Calculated properties

HfTi₂VO₈ (space group #35) was studied in revPBE (remark: doubtful), where its density of states within about 0.4 eV of the Fermi level equals 0.245 states/eV per atom and its spin polarisation near the Fermi level equals 97.24 %. Cs2Cu2TiSe4 (space group P42/mcm) (-2% biaxial strain in the (001) plane) was studied in DFT (PBEsol), where its lattice constant a equals 5.668 Å, its lattice constant c equals 14.47 Å, its density equals 5.406 g/cm³, its mean distance to the nearest neighbour equals 2.674 Å, its shortest distance from Cs to its first shell of neighbours equals 3.614 Å and its longest distance from Cs to its first shell of neighbours equals 4.156 Å. In the lab, unstrained Cs2Cu2TiSe4 (P42/mcm) shows a = 5.852 Å (153 K, X-ray diffraction). PtCu₄Al₂ (space group #160) (+0.8% uniaxial strain along [0001]) was studied in DFT (PBEsol), where its lattice constant a equals 2.698 Å, its lattice constant c equals 44.00 Å, its density equals 9.039 g/cm³, its mean distance to the nearest neighbour equals 2.546 Å, its shortest distance from Pt to its first shell of neighbours equals 2.646 Å and its longest distance from Pt to its first shell of neighbours equals 2.698 Å. Within PET-OMat-S (machine-learned potential), GaAlPSb (space group R3m) is found to have a volume of 25.3 Å³/atom.